Calculated properties

| Compound | Space group | Case | Method | Volume [Å³/atom] | experiment |
|---|---|---|---|---|---|
| kotulskite (palladium monotelluride) | - | - | PET-MAD-S 1.6 (machine-learned potential) | 21.9 | volume 21.17 Å³/atom (diffraction) |
| platinum (Pt) | Fm-3m | under biaxial strain of -3% in the (001) plane | PBEsol | 14.7 | unstrained Pt (Fm-3m): volume 15.08 Å³/atom (diffraction) |
| Ag₃Sn | Pm-3m | - | PBE | 19.5 | Ag3Sn (Pmmn): volume 18.49 Å³/atom (diffraction) |
| antifluorite magnesium silicide | - | - | PBEsol | 21.1 | volume 21.34 Å³/atom (diffraction) |
| zinc-blende BP | F-43m | - | rSCAN | 11.6 | volume 11.68 Å³/atom (diffraction) |
| lithium barium fluoride (LiBaF₃) | Pm-3m | - | PBEsol | 12.4 | - |
| In4P3As | P-43m | - | PBEsol | 26.1 | - |
| WMoNSi | Pmm2 | - | vdW-DF2 | 13.8 | - |